Computed values

MACE-MPA-0 (machine-learned potential) run on Fe1 Si3 in Fm-3m, No. 225 (remark: without LO-TO splitting) finished: ω_max(Γ) = 299 cm⁻¹
PBE+D3(BJ) run on MoSSe in P-6m2, +2.25% shear strain between [11-20] and [1-100] (remark: without LO-TO splitting) finished: ω_max(Γ) = 455 cm⁻¹; vs observed: MoSSe (Janus 2H-type monolayer, P3m1): highest zone-centre phonon = 444 cm⁻¹ (monolayer, 10 K, Raman)
DFT-r2SCAN run on rocksalt lithium chloride in Fm-3m, No. 225, under biaxial strain of +1% in the (001) plane (remark: doubtful; without LO-TO splitting) finished: ω_max(Γ) = 249 cm⁻¹; vs observed: LiCl (Fm-3m): highest zone-centre phonon = 201 cm⁻¹ (film, far-infrared transmission)
DFT-PBEsol run on As1 Ba1 Li1 in P-6m2, No. 187 (remark: without LO-TO splitting) finished: ω_max(Γ) = 358 cm⁻¹
MACE-MPA-0 (machine-learned potential) run on hexagonal close-packed cadmium, under biaxial strain of -1% in the (0001) plane (remark: without LO-TO splitting) finished: ω_max(Γ) = 83 cm⁻¹
PET-MAD-S 1.6 (machine-learned potential) run on beryllium telluride in F-43m, No. 216 (remark: without LO-TO splitting) finished: ω_max(Γ) = 438 cm⁻¹; vs observed: BeTe (F-43m): highest zone-centre phonon = 461 cm⁻¹ (film, Raman scattering)
PET-OMAD-S (machine-learned potential) run on Al2 As1 P1 in R3m, No. 160 (remark: without LO-TO splitting) finished: ω_max(Γ) = 412 cm⁻¹
DFT-PBEsol run on WS3 in Pm-3m (remark: without LO-TO splitting) finished: ω_max(Γ) = 381 cm⁻¹
DFT-PBE run on Cd1 K2 Se4 Si1 in I-4, No. 82 (remark: without LO-TO splitting) finished: ω_max(Γ) = 393 cm⁻¹
DFT-PBEsol run on Bi1 Cd1 Ge1 P1 in R3m, No. 160 (remark: without LO-TO splitting) finished: ω_max(Γ) = 386 cm⁻¹
PET-OMat-S (machine-learned potential) run on TiCoPt3Si10 in R3m (remark: without LO-TO splitting) finished: ω_max(Γ) = 383 cm⁻¹
DFT-PBE run on erniggliite (Tl2As2SnS6) (remark: without LO-TO splitting) finished: ω_max(Γ) = 379 cm⁻¹
SevenNet-0 (machine-learned potential) run on Ge7 Ni7 Pt1 Si1 in Cm, No. 8 (remark: without LO-TO splitting) finished: ω_max(Γ) = 312 cm⁻¹
GFN1-xTB (tight binding) run on 1T-platinum disulfide, under biaxial strain of -2.4% in the (0001) plane (remark: without LO-TO splitting) finished: ω_max(Γ) = 258 cm⁻¹; vs observed: PtS2 (P-3m1): highest zone-centre phonon = 343 cm⁻¹ (film, Raman)
DFT-PBE run on La1 Mg1 Si1 in I4_1md, No. 109 (remark: doubtful; without LO-TO splitting) finished: ω_max(Γ) = 484 cm⁻¹
MACE-MPA-0 (machine-learned potential) run on B1 La1 Rh3 in Pm-3m, No. 221, ε = +2.25% along [001], all other strain components zero (remark: without LO-TO splitting) finished: ω_max(Γ) = 407 cm⁻¹